DFT results

Compound; Space group; Case; Theory; Remark; Result; experiment
AlIrU; P-62m, #189; -; r2SCAN; doubtful; formation energy -0.80 eV/atom; -
P₄PdSn₃; Fmm2, #42; -; r2SCAN; -; density of states within about 0.4 eV of the Fermi level 0.110 states/eV per atom; -
ZnSiO₃ (zinc metasilicate); Ibam, #72; [001] axis strained uniaxially by +1%; PET-OMat-S (machine-learned potential); -; volume 14.4 Å³/atom; unstrained ZnSiO3 (C2/c): volume = 11.05 Å³/atom (diffraction)
ordered Cd₀.₅Hg₀.₅Se₀.₅Te₀.₅; Pmm2, #25; under biaxial strain of +1% in the (010) plane; LAK; -; volume 34.7 Å³/atom; -
ordered Al₀.₅Ga₀.₅P₀.₇₅As₀.₂₅; P3m1, #156; -; LDA; doubtful: it includes the strain energy of another functional's geometry; formation energy -0.45 eV/atom; -
AgC₂Rb; P4₂/mmc, #131; -; r2SCAN; doubtful: two programs disagree under PBEsol; hole mass (harmonic mean over directions) 2.520 m_e; -
ordered Ga₀.₄Al₀.₆P; R3m, #160; +3.6% uniaxial deformation along [11-20], cell otherwise fixed; r2SCAN; -; electron effective mass 0.36 m_e; -
Co₃FeSi₂; C2/m, #12; -; MACE-MPA-0 (machine-learned potential); doubtful; "elastic constant C44 60.41 GPa; Poisson's ratio (Hill average) 0.377; longitudinal speed of sound in a polycrystal 6.304 km/s; transverse speed of sound in a polycrystal 2.800 km/s; elastic Debye temperature 424.6 K"; -
Au₅Ba₂BiSb₂; P-4m2, #115; -; HSE06; doubtful: it includes the strain energy of another functional's geometry; formation energy -0.45 eV/atom; -
BaFeO₆Se; C2, #5; ferromagnetic alignment; HSE06; doubtful; calculated band gap 3.25 eV; -
Te₄Ti₅; I4/m, #87; [110] axis strained uniaxially by -2%; r2SCAN; doubtful: the average over energy may be far from the value at the Fermi level itself, and can even change the other way; density of states within about 0.2 eV of the Fermi level 0.717 states/eV per atom; -
Au₂GeS₄Sr; I222, #23; -; EV93; -; calculated band gap 1.09 eV; -
GaAl2P3; P3m1; -0.8% uniaxial strain along [0001]; GFN1-xTB (tight binding); -; "energy relative to the unstrained cell 0.442 meV/atom; uniaxial stress, positive in tension -0.897 GPa"; -
FeB (iron monoboride); Cmcm, #63; +1.5% uniaxial deformation along [010], cell otherwise fixed; PBEsol; -; "orbital moment of the most magnetic element 0.028 μB; energy relative to the unstrained cell 2.613 meV/atom; uniaxial stress, positive in tension 6.794 GPa"; -
C₂H₇N₃O₂; P-1, #2; pressure: 4 GPa; r2SCAN+rVV10; -; electron effective mass 2.77 m_e; -
LaSeO; Cmce; -; PBEsol; -; formation energy -2.66 eV/atom; -
Rh4CoSi2; R-3m; -; PBEsol; -; "density of states within about 0.2 eV of the Fermi level 0.956 states/eV per atom; spin polarisation near the Fermi level -49.08 %; shear modulus (Hill average) 89.47 GPa; Young's modulus (Hill average) 237.8 GPa; elastic constant C11 352.2 GPa; elastic constant C12 187.8 GPa"; -
Ca₂Ge₃InIr₄; P-4m2, #115; -; r2SCAN; -; formation energy -0.62 eV/atom; -
AsCaLi₂P; Cm, #8; -; WC; -; density of states within about 0.4 eV of the Fermi level 0.177 states/eV per atom; -
AlC₂GeMo₄; P-6m2, #187; -; PBEsol; -; formation energy -0.19 eV/atom; -
Ti4CdAu; Pmmn; -; r2SCAN; doubtful: it relaxed to a cell whose proportions differ from the given one's by over 8%; formation energy -0.21 eV/atom; -
Cd₂S₂SeSn; I4mm, #107; under biaxial strain of +0.75% in the (110) plane; r2SCAN; -; strain normal to the (110) plane -0.447 %; -
Mo₂S₂Se₄Sn; P3m1, #156; -; r2SCAN0; -; calculated smallest direct gap 2.125 eV; -
C6H16CoN10O8; P-1; -; HSE06+D3; -; calculated band gap 5.02 eV; -